crystal	space group	case	method	remark	result	experiment
Co2GaAs	P21	(001) surface, 4.7 Å film	DFT-PBE	-	specific surface energy 1.07 J/m^2	-
HfTiCo2Sb2	R3m	(11-20) surface, 8.4 Å film	DFT-r2SCAN	-	electron affinity 3.99 eV	-
monoclinic zinc germanium dinitride (ZnGeN₂)	No. 14	(010) face, 12.7 Å film	PET-OMat-S (machine-learned potential)	-	specific surface energy 1.23 J/m^2	-
TiSiO4	Cmmm	(100) surface, 12.6 Å film	PBEsol+U	-	calculated direct gap E_g,dir 1.800 eV	-
kochkarite (PbBi₄Te₇)	-	neutral missing Bi atom (site 2 of 2), 36-atom cell, from the pure elements	MACE-MPA-0 (machine-learned potential)	doubtful: it includes the strain energy of another functional's geometry	energy of formation 1.27 eV	-
molybdomenite (lead(II) selenite)	-	-	rev-vdW-DF2	-	unit-cell parameter a 4.522 Å; unit-cell edge length b 5.563 Å; unit-cell parameter c 6.614 Å; density 6.960 g/cm³; mean nearest-neighbour (NN) spacing 1.892 Å; β angle of the conventional unit cell 106.6 °	a = 4.544, b = 5.514, c = 6.634 Å (single crystal, single-crystal X-ray diffraction, on the paper's own axes), density = 7 g/cm³ (monoclinic, 298 K)
orthorhombic tantalum niobium boride (TaNbB₂)	No. 38	(010) face, 9.8 Å film	SevenNet-l3i5 (machine-learned potential)	-	specific surface energy 3.50 J/m^2	-
monoclinic hafnium titanium carbide (Hf₄TiC₅)	No. 12	Sc replacing Hf (site 2 of 2), 1 in 12	vdW-DF2	-	DOS near E_F (about ±0.4 eV) 0.172 states/eV per atom	-
hexagonal lead sulphide (PbS)	No. 186	(112̄0) face, 6.2 Å film	HSE06@PBE	-	ionization energy 5.48 eV	PbS (Fm-3m): ionisation energy = 5 eV (photoemission threshold)
monoclinic metallic silver (Ag)	No. 12	(100) face, 10.3 Å film	PET-MAD-S 1.6 (machine-learned potential)	-	specific surface energy 1.10 J/m^2	Ag (Fm-3m): mean surface energy = 1.14 J/m² (crystal-vapour)
monoclinic Ga₂Al₃As₂Sb₃	No. 8	-	PW91	doubtful: it includes the strain energy of another functional's geometry	ΔE_f -0.28 eV per atom	-
zirconium tin sulfide (ZrSnS₄)	-	two-dimensional (2D) nanosheet	DFT-HSE06	-	calculated band gap E_g 1.19 eV	-
O3-potassium chromium disulfide	-	-	DFT-PBEsol	-	ΔE_f -0.97 eV per atom	-
FeSi-type ZrSb	-	(001) face, 11.2 Å film	BLYP	-	calculated band gap E_g 0.00 eV	-
Na2SrCdSb2	Pmc21	neutral Cd vacancy, 24-atom cell	DFT (LDA)	-	calculated widest band gap in the vicinity of the Fermi level 0.216 eV; calculated E_LUMO − E_HOMO 0.000 eV	-
rhombohedral BiSbSe₃	No. 160	-	MACE-MPA-0+D3(BJ) (machine-learned potential)	-	stiffness matrix element C44 18.87 GPa; Hill-averaged Poisson ratio 0.302	-